First-principles data

Compound & Symmetry & Functional & Result & measured \\
\hline
Pb$_{2}$VO$_{2}$(SeO$_{3}$)$_{2}$Cl & P2$_{1}$ & optB88-vdW & atomic volume 15.9 Å³ per atom & volume = 15.75 Å³/atom (293 K, diffraction) \\
LiInS2 & Pna21 & DFT (PBE) & E$_{form}$ -0.96 eV per atom & - \\